DFT results

Calculations on mohite (Cu$_{2}$SnS$_{3}$) with r2SCAN+D3 yield an atomic volume of 19.6 Å³ per atom. As measured, Cu2SnS3 (Cc) has a volume of 20.06 Å³/atom (293 K, diffraction).